Q: What does LAK give for monoclinic Ni₃Cu₃Sn₂ (space group Pm)?
A: The D(E) averaged from about 0.2 eV below to about 0.2 eV above E_F is 0.484 states/eV per atom.

Task: estimate the PBE result for monoclinic Fe₆ZnSi (space group P2/m).
Answer: D(E) averaged from about 0.2 eV below to about 0.2 eV above E_F 0.630 states/eV per atom, spin polarisation in the vicinity of the Fermi level -3.63 % and largest single-site spin moment (m_max) 2.482 μB

Q: What does LDA give for VPt3 (space group Pm-3m)?
A: The D(E) averaged from about 0.2 eV below to about 0.2 eV above E_F is 1.149 states/eV per atom, the average Fermi velocity is 2.553 10⁵ m/s, the spin polarisation in the vicinity of the Fermi level is 73.87 % and the largest single-site spin moment (m_max) is 1.457 μB.
As measured, VPt3 (phase not stated) has an ordered moment of 1 μB (for V, 1.7 K, atomically ordered).

Q: What does r2SCAN+D3(BJ) give for hexagonal NbReS₂Se₂ (space group P6̄m2)?
A: The D(E) averaged from about 0.2 eV below to about 0.2 eV above E_F is 0.679 states/eV per atom.

Q: What does WC give for orthorhombic ZrTaGe₂ (space group Pmm2)?
A: The D(E) averaged from about 0.2 eV below to about 0.2 eV above E_F is 0.482 states/eV per atom.

Q: What does PBE give for Pd?
A: The D(E) averaged from about 0.2 eV below to about 0.2 eV above E_F is 2.250 states/eV per atom, the average Fermi velocity is 2.679 10⁵ m/s, the modulus of rigidity (Hill average) is 41.44 GPa, the Young's modulus (Voigt–Reuss–Hill average) is 114.9 GPa, the single-crystal elastic constant C11 is 196.3 GPa and the single-crystal elastic constant C12 is 155.2 GPa.
Experiment gives it a shear modulus of 43 GPa (polycrystal), a Young's modulus of 121 GPa (isotropic mean value), a C11 of 227.1 GPa (fcc, 298 K) and a C12 of 176.1 GPa (0 K, adiabatic).

Task: estimate the PBE result for Ni3Fe (space group I4/mmm) (+0.75% uniaxial strain along [110]).
Answer: D(E) averaged from about 0.2 eV below to about 0.2 eV above E_F 1.018 states/eV per atom, average Fermi velocity 2.370 10⁵ m/s, spin polarisation in the vicinity of the Fermi level -68.55 %, largest single-site spin moment (m_max) 2.830 μB, E(ε) − E(0) 0.438 meV/atom and uniaxial stress σ (positive in tension) 1.822 GPa
Experimentally, unstrained Ni3Fe (Pm-3m) has an ordered moment of 2.75 μB (for Fe, neutron diffraction).

Q: What does PBEsol give for hexagonal LaCrGe₃ (space group P6₃/mmc) (-3% biaxial strain in the (10-10) plane)?
A: The D(E) averaged from about 0.2 eV below to about 0.2 eV above E_F is 0.374 states/eV per atom, the spin polarisation in the vicinity of the Fermi level is -27.77 %, the largest single-site spin moment (m_max) is 1.225 μB, the E(ε) − E(0) is 25.65 meV/atom and the mean biaxial stress (tension positive) is -7.857 GPa.
In experiments on unstrained LaCrGe3 (hexagonal BaNiO3-type, P63/mmc), the ordered moment is 1.25 μB (for Cr).

Task: estimate the PBEsol result for hexagonal WC (space group P6̄m2) (-1.5% biaxial strain in the (0001) plane).
Answer: D(E) averaged from about 0.2 eV below to about 0.2 eV above E_F 0.136 states/eV per atom, E(ε) − E(0) 13.38 meV/atom and mean biaxial stress (tension positive) -14.53 GPa

Task: estimate the r2SCAN result for trigonal SnTaMoSe₆ (space group P3m1).
Answer: D(E) averaged from about 0.2 eV below to about 0.2 eV above E_F 0.365 states/eV per atom

Task: estimate the WC result for orthorhombic Fe₂CoNi₅ (space group Pmmm).
Answer: D(E) averaged from about 0.2 eV below to about 0.2 eV above E_F 0.629 states/eV per atom, spin polarisation in the vicinity of the Fermi level -54.51 % and largest single-site spin moment (m_max) 2.746 μB

Task: estimate the r2SCAN result for orthorhombic SrTiNi₂Zn (space group Amm2) (-2% biaxial strain in the (001) plane).
Answer: D(E) averaged from about 0.2 eV below to about 0.2 eV above E_F 0.714 states/eV per atom, E(ε) − E(0) 3.316 meV/atom and mean biaxial stress (tension positive) -1.357 GPa

Q: What does r2SCAN give for Zr3TiC4 (space group Pm-3m) (on the lattice of HfZr3C4) (remark: doubtful)?
A: The D(E) averaged from about 0.2 eV below to about 0.2 eV above E_F is 0.114 states/eV per atom.

Q: What does PBEsol give for cubic MnCoAgSn (space group F4̄3m)?
A: The D(E) averaged from about 0.2 eV below to about 0.2 eV above E_F is 0.788 states/eV per atom, the average Fermi velocity is 3.799 10⁵ m/s, the spin polarisation in the vicinity of the Fermi level is -38.67 % and the largest single-site spin moment (m_max) is 3.467 μB.

Q: What does rSCAN give for orthorhombic GeNbCSn (space group Pmm2)?
A: The D(E) averaged from about 0.2 eV below to about 0.2 eV above E_F is 0.543 states/eV per atom and the average Fermi velocity is 4.224 10⁵ m/s.

Q: What does optB88-vdW give for cubic Cr₃Si (space group Pm3̄n) (at 16 GPa)?
A: The D(E) averaged from about 0.2 eV below to about 0.2 eV above E_F is 0.662 states/eV per atom.

Task: estimate the r2SCAN result for CdZrNi2In (space group Cmmm) (+1% uniaxial strain along [001], other dimensions held).
Answer: D(E) averaged from about 0.2 eV below to about 0.2 eV above E_F 0.567 states/eV per atom

Task: estimate the PBEsol result for monoclinic Al₂AsN (space group Cm) (-1% biaxial strain in the (010) plane).
Answer: D(E) averaged from about 0.2 eV below to about 0.2 eV above E_F 0.016 states/eV per atom, E(ε) − E(0) 1.560 meV/atom and mean biaxial stress (tension positive) -1.616 GPa

Q: What does optB88-vdW give for ReTcO6 (space group P4/mmm)?
A: The D(E) averaged from about 0.2 eV below to about 0.2 eV above E_F is 0.266 states/eV per atom, the modulus of rigidity (Hill average) is 120.5 GPa, the Young's modulus (Voigt–Reuss–Hill average) is 307.7 GPa, the single-crystal elastic constant C11 is 382.3 GPa, the single-crystal elastic constant C12 is 250.6 GPa and the single-crystal elastic constant C13 is 50.84 GPa.

Q: What does PBEsol give for HfMoN2 (space group P-3m1)?
A: The D(E) averaged from about 0.2 eV below to about 0.2 eV above E_F is 0.288 states/eV per atom, the modulus of rigidity (Hill average) is 206.3 GPa, the Young's modulus (Voigt–Reuss–Hill average) is 508.0 GPa, the single-crystal elastic constant C11 is 505.4 GPa, the single-crystal elastic constant C12 is 177.1 GPa and the single-crystal elastic constant C13 is 193.1 GPa.

Q: What does PBEsol give for cubic NiPt (space group Pm3̄m)?
A: The D(E) averaged from about 0.2 eV below to about 0.2 eV above E_F is 1.620 states/eV per atom.

Task: estimate the PW91 result for a sheet of CuCoSeTe.
Answer: D(E) averaged from about 0.2 eV below to about 0.2 eV above E_F 0.857 states/eV per atom, spin polarisation in the vicinity of the Fermi level -45.58 % and largest single-site spin moment (m_max) 1.761 μB

Task: estimate the PBE result for CaPb3 (space group Pm-3m) (remark: doubtful).
Answer: D(E) averaged from about 0.2 eV below to about 0.2 eV above E_F 0.384 states/eV per atom and average Fermi velocity 4.842 10⁵ m/s

Task: estimate the PBE result for cubic TaNb₃ (space group Pm3̄n) (remark: doubtful).
Answer: D(E) averaged from about 0.2 eV below to about 0.2 eV above E_F 1.308 states/eV per atom